Computed values

Compound; Symmetry; Case; Method; Remark; Result; measured
MgCd3Zn4O8; P3m1, trigonal; -0.5% uniaxial strain along [0001]; DFT-PBE; -; "a 3.404 Å; c-axis lattice parameter 22.32 Å; mass per unit volume 5.569 g cm⁻³; mean nearest-neighbour distance 2.028 Å; shortest Cd–neighbor distance in the first coordination shell 2.177 Å; maximum first-shell bond length around cadmium 2.238 Å"; -
HfAuGa; P-6m2, hexagonal; +4.5% biaxial strain in the (0001) plane; DFT-PBE; -; "a 4.682 Å; c-axis lattice parameter 6.100 Å; mass per unit volume 12.77 g cm⁻³; mean nearest-neighbour distance 2.820 Å; shortest Ga–neighbor distance in the first coordination shell 2.705 Å; maximum first-shell bond length around gallium 2.705 Å"; -
ordered Ge0.125Si0.875; P-43m, cubic; -; DFT-r2SCAN; -; "a 5.465 Å; mass per unit volume 2.740 g cm⁻³; mean nearest-neighbour distance 2.362 Å"; -
Ga7AlP2As6; R3, rhombohedral; +1.2% biaxial strain in the (0001) plane; DFT-PBEsol; -; "a 9.817 Å; c-axis lattice parameter 11.81 Å; mass per unit volume 5.188 g cm⁻³; mean nearest-neighbour distance 2.402 Å; shortest As–neighbor distance in the first coordination shell 2.430 Å; maximum first-shell bond length around arsenic 2.525 Å"; -
PbZrO3; Amm2; -; DFT-PBEsol; -; "a 4.115 Å; b-axis lattice constant 5.861 Å; c-axis lattice parameter 5.997 Å; mass per unit volume 7.955 g cm⁻³; mean nearest-neighbour distance 2.093 Å; shortest Zr–neighbor distance in the first coordination shell 2.013 Å"; "a = 4.134, b = 5.89, c = 5.897 Å (diffraction, on the paper's own axes); PbZrO3 (Pbam): density 8.3 g/cm³"
Sc3Ta3Al2N2; Amm2, orthorhombic; +1% uniaxial strain along [100]; DFT-PBEsol; -; "a 8.699 Å; b-axis lattice constant 3.215 Å; c-axis lattice parameter 10.99 Å; mass per unit volume 8.206 g cm⁻³; mean nearest-neighbour distance 2.291 Å; shortest N–neighbor distance in the first coordination shell 2.144 Å"; -
Ce3ZrO8; C2/m, monoclinic; -0.75% biaxial strain in the (100) plane; DFT-PBEsol; -; "a 12.53 Å; b-axis lattice constant 3.744 Å; c-axis lattice parameter 6.463 Å; mass per unit volume 7.111 g cm⁻³; mean nearest-neighbour distance 2.255 Å; shortest O–neighbor distance in the first coordination shell 2.192 Å"; -
GeC5Si2; Cm, monoclinic; -; DFT-r2SCAN; -; "a 9.864 Å; b-axis lattice constant 2.990 Å; c-axis lattice parameter 5.222 Å; mass per unit volume 4.128 g cm⁻³; mean nearest-neighbour distance 1.745 Å; lattice angle β of the conventional cell 99.39 deg"; -
cinnabar (HgS); -; -; DFT-PBEsol; doubtful; "a 4.108 Å; average of the 4 shortest interatomic distances from the S site 2.696 Å"; a = 4.149, c = 9.495 Å (α, cinnabar)
GaAl2BN4; Pm; at 12 GPa; DFT-PBE; -; "a 4.777 Å; b-axis lattice constant 2.959 Å; c-axis lattice parameter 5.194 Å; mass per unit volume 4.309 g cm⁻³; mean nearest-neighbour distance 1.722 Å; shortest N–neighbor distance in the first coordination shell 1.548 Å"; -
Mg4As2S; P3m1, trigonal; -; DFT-PBEsol; -; "a 4.376 Å; c-axis lattice parameter 11.31 Å; mass per unit volume 2.471 g cm⁻³; mean nearest-neighbour distance 2.464 Å"; -
tetragonal InTe; I4/mcm, tetragonal; -; DFT-r2SCAN; -; "a 8.601 Å; c-axis lattice parameter 7.211 Å; mass per unit volume 6.037 g cm⁻³; mean nearest-neighbour distance 3.025 Å"; a = 8.437, c = 7.139 Å (TlSe type, tetragonal), density 6.29 g/cm³ (tetragonal)
Cs3LiCrO4; C2/c; -; PBE+U; -; "a 11.18 Å; b-axis lattice constant 10.74 Å; c-axis lattice parameter 6.457 Å; lattice angle β of the conventional cell 106.0 deg"; -
CaMnTe2; C2/m; -1.5% uniaxial strain along [010]; DFT-PBE; -; "a 7.541 Å; b-axis lattice constant 4.242 Å; c-axis lattice parameter 7.518 Å; mass per unit volume 5.131 g cm⁻³; mean nearest-neighbour distance 2.979 Å; shortest Mn–neighbor distance in the first coordination shell 2.917 Å"; -
SnWO5; I4mm, tetragonal; -; DFT-PBEsol; -; "a 5.285 Å; c-axis lattice parameter 9.286 Å; mass per unit volume 4.898 g cm⁻³; mean nearest-neighbour distance 1.853 Å; shortest Sn–neighbor distance in the first coordination shell 1.979 Å; maximum first-shell bond length around tin 2.003 Å"; -
Sr2HfSnO6; I4/m; -; DFT (LDA); -; "a 5.638 Å; c-axis lattice parameter 8.158 Å; mass per unit volume 7.280 g cm⁻³; mean nearest-neighbour distance 2.143 Å"; -
ordered W0.125Mo0.875N; P3m1, trigonal; -; DFT-r2SCAN; -; "a 5.738 Å; c-axis lattice parameter 5.642 Å; mass per unit volume 9.987 g cm⁻³; mean nearest-neighbour distance 2.140 Å; shortest N–neighbor distance in the first coordination shell 2.113 Å; maximum first-shell bond length around nitrogen 2.219 Å"; -
Hf3Nb4C3N4; Cm, monoclinic; -0.5% uniaxial strain along [010]; DFT-r2SCAN; -; "a 10.59 Å; b-axis lattice constant 3.176 Å; c-axis lattice parameter 9.504 Å; mass per unit volume 10.43 g cm⁻³; mean nearest-neighbour distance 2.209 Å; shortest N–neighbor distance in the first coordination shell 2.168 Å"; -
C14 Laves phase TiFe2; P63/mmc; +1% biaxial strain in the (11-20) plane; DFT-PBEsol; -; "a 4.659 Å; c-axis lattice parameter 7.703 Å; mass per unit volume 7.391 g cm⁻³; mean nearest-neighbour distance 2.420 Å; shortest Ti–neighbor distance in the first coordination shell 2.701 Å; maximum first-shell bond length around titanium 2.878 Å"; unstrained TiFe2 (MgZn2 type, P63/mmc): a = 4.787, c = 7.815 Å (X-ray diffraction)
CsK3V2F12; P-4m2, tetragonal; -; PBE+U; -; "a 6.274 Å; c-axis lattice parameter 8.288 Å"; -
NaFe4Sb12; Im-3, cubic; -; DFT-r2SCAN; -; "a 9.185 Å; mass per unit volume 7.319 g cm⁻³; mean nearest-neighbour distance 2.619 Å"; a = 9.176 Å (skutterudite)
BiSbSe2Te; R3m, rhombohedral; -1.2% biaxial strain in the (0001) plane; PBE+D3(BJ); -; "a 4.121 Å; c-axis lattice parameter 29.13 Å; mass per unit volume 7.164 g cm⁻³; mean nearest-neighbour distance 2.896 Å; shortest Sb–neighbor distance in the first coordination shell 2.813 Å; maximum first-shell bond length around antimony 3.128 Å"; unstrained BiSbSe2Te (R3m): a = 4.16, c = 29.41 Å (powder XRD of crushed crystals)
alpha-Ga; -; at 2 GPa; DFT-PBE; -; "a 4.518 Å; b-axis lattice constant 7.657 Å; c-axis lattice parameter 4.520 Å; mass per unit volume 5.923 g cm⁻³; mean nearest-neighbour distance 2.501 Å; shortest Ga–neighbor distance in the first coordination shell 2.501 Å"; "Ga (Cmce): a = 4.511, b = 7.645, c = 4.517 Å (diffraction, on the paper's own axes); Ga (face-centred orthorhombic, Cmce) at ambient pressure: density 5.91 g/cm³ (293 K)"
ZrPtS2Se2; C2/m, monoclinic; -0.5% biaxial strain in the (100) plane; PBE+D3(BJ); -; "a 12.30 Å; b-axis lattice constant 3.663 Å; c-axis lattice parameter 5.915 Å; mass per unit volume 6.759 g cm⁻³; mean nearest-neighbour distance 2.492 Å; shortest Se–neighbor distance in the first coordination shell 2.555 Å"; -